compound; space group; functional; result; observed
ErRh2Cd; No. 225; r2SCAN meta-GGA; formation energy from the elements -0.7 eV atom⁻¹; -
YF3; P63/mmc; optB86b-vdW; calculated band gap 5.0 eV; -
URhGa5; P4/mmm; r2SCAN meta-GGA; "volumetric mass density 9.05 g/cm³; energy above the convex hull of competing phases -35 meV per atom; cohesion energy 4.13 eV atom⁻¹; electronic density of states at the Fermi level N(E_F) 0.38 per eV per atom"; -
EuIn2; No. 74; DFT (PBE); volume 29 Å^3/atom; EuIn2 (P63/mmc): volume 28.11 Å³/atom (diffraction)
YOI; No. 129; r2SCAN meta-GGA; incompressibility 27 GPa; -
KSi2BO6; No. 1; r2SCAN meta-GGA; calculated band gap 6.0 eV; -
NiVO3; No. 2; r2SCAN meta-GGA; formation energy from the elements -2.1 eV atom⁻¹; -
AcMnSi; I41md; r2SCAN meta-GGA; total magnetic moment per atom 0.0 μ_B/atom; -
TaW3SiP; C2; r2SCAN meta-GGA; formation energy from the elements -0.2 eV atom⁻¹; -
Na2FeCuAs2; No. 72; r2SCAN+rVV10; formation energy from the elements -0.4 eV atom⁻¹; -
HgTe; No. 62; r2SCAN+rVV10; calculated minimum direct band gap 1.00 eV; HgTe (F-43m): band gap 0 eV (a semimetal, at an unstated temperature)
rock-salt YAs; -; r2SCAN meta-GGA; total magnetic moment per atom 0.0 μ_B/atom; -
TmMn6GaGe5; Cm; r2SCAN meta-GGA; "volumetric mass density 7.70 g/cm³; energy above the convex hull of competing phases 42 meV per atom; electronic density of states at the Fermi level N(E_F) 0.45 per eV per atom"; -
ZrTiFe4; F-43m; r2SCAN meta-GGA; volume 14 Å^3/atom; -
RuIF5; No. 2; r2SCAN+rVV10; volume 17 Å^3/atom; -
LaF3; No. 194; HSE06 hybrid DFT; "calculated minimum direct band gap 9.48 eV; volumetric mass density 5.90 g/cm³"; LaF3 (P-3c1): band gap 10.0 eV (approximate value), density 5.941 g/cm³ (single crystal)